According to AM05, TiTaWMo (Cmm2) has a volume of 16 Å³ per atom.
At the TM level, CInTiV (#186) shows a volume of 14 Å³ per atom.
At the SOGGA level, pyrite-type MgSe2 (#205) shows a volume of 22 Å³ per atom.
At the DFT (PBEsol) level, BeAg2SnTeSe3 (P1) shows a volume of 25 Å³ per atom.
At the DFT-LDA level, Ba4GeP (#123) shows a volume of 37 Å³ per atom.
According to DFT (PBEsol), Ni2PtSi4 (#166) (at a pressure of 3 GPa) has a volume of 13 Å³ per atom.
At the BEEF-vdW level, AlC2GeTi4 (#187) shows a volume of 14 Å³ per atom.
According to r2SCAN+D3(BJ)-ATM, C6HfTa2V3 (#123) has a volume of 10 Å³ per atom.
At the r2SCAN+D3(BJ) level, NbCdI4 (C2/m) (remark: doubtful: the cells may be in different spin or electronic states, so their differences needn't come from the stated change) shows a volume of 34 Å³ per atom.
At the HSE06 hybrid DFT level, CoSe (#194) shows a volume of 14 Å³ per atom. Experiment gives it a volume of 15.12 Å³/atom (diffraction).
At the r2SCAN meta-GGA level, Ni3Sb (Pm-3m) shows a volume of 13 Å³ per atom. Experiment gives Ni3Sb (Pmmn) a volume of 13.02 Å³/atom (diffraction).
According to HSE06 hybrid DFT, B2C2Mg (#58) has a volume of 9 Å³ per atom.
At the HSE06 hybrid DFT level, NiO3Pb (#148) (remark: doubtful: it relaxed to a cell whose proportions differ from the given one's by over 8%) shows a volume of 17 Å³ per atom.
At the HSE06 hybrid DFT level, half-Heusler MgPtSb ((110) plane strained biaxially by +0.5%) shows a volume of 21 Å³ per atom.
At the r2SCAN meta-GGA level, Hf3ScTa2 (#189) shows a volume of 21 Å³ per atom.
At the HSE06 hybrid DFT level, KLaRbTe4Y (#10) ((001) plane strained biaxially by +0.8%) shows a volume of 39 Å³ per atom.
According to r2SCAN meta-GGA, Cu3S2 (#155) has a volume of 15 Å³ per atom.
At the DFT (PBEsol) level, Pt3S6Se2 (#1) shows a volume of 18 Å³ per atom.
According to DFT (PBEsol), C3N3Ti5V (#156) has a volume of 9 Å³ per atom.
According to PBEsol+D3, ordered Cd0.75Zn0.25Te (#8) has a volume of 31 Å³ per atom.
At the DFT (PBEsol) level, RhPtZnCd (Pmmm) shows a volume of 15 Å³ per atom.
According to CAM-B3LYP, Al3AsNP (#156) has a volume of 17 Å³ per atom.
At the DFT (PBEsol) level, Ag2MgS4Si (#111) shows a volume of 21 Å³ per atom.
According to AM05, CdCs2GeS4 (#82) has a volume of 31 Å³ per atom.